DFT results

compound & symmetry & case & functional & result & experiment \\
\hline
In₅La₃O₁₂ & Ia-3d & - & r²SCAN+rVV10 & E_f -2.57 eV atom⁻¹ & - \\
ZrOTe & P4/nmm & - & r²SCAN+rVV10 & largest principal value of the r2SCAN BTE lattice thermal conductivity tensor at room temperature 13.61 W/(m·K) & - \\
GdIr2Si2 & P4/nmm & (111) surface & r²SCAN+rVV10 & E_surf 2.11 J m⁻² & - \\
samarium zirconate & Fd-3m & - & r²SCANh & optical permittivity ε_opt 4.21; lowest optical phonon frequency at Γ 44 cm^-1; maximum zone-center phonon frequency with LO-TO splitting 774 cm^-1 & - \\
Fe8O9 & P-1 & - & r²SCAN+U & bulk modulus K 157 GPa & - \\
(311) Al₃PrSrO₇ surface & Cmm2 & - & DFT-r2SCAN & E_surf 1.54 J m⁻² & - \\
MgBaSi & P4/nmm & - & DFT-r2SCAN & mean atomic volume 28.3 Å3/atom & volume = 27.88 Å³/atom (diffraction) \\
GaNi₃La₂ & P6₃/mmc & - & DFT-r2SCAN & mean atomic volume 20.2 Å3/atom & - \\
In₂Zn₃F₈ & C2/m & - & DFT-r2SCAN & E_f -2.33 eV atom⁻¹ & - \\
(001) HgCu₃Te₂ surface & C2/m & - & r²SCAN+rVV10 & workfunction 5.02 eV & - \\
Ni3Ga7 & Im-3m & - & DFT-r2SCAN & net spin moment 0.00 μB/atom & - \\
Ti₂AlO₅ & Cmc2₁ & - & HSE06, on the structure from r²SCAN+U, of the electrons alone, at long wavelengths & n_max − n_min 0.222; index of refraction (n) 2.190 & - \\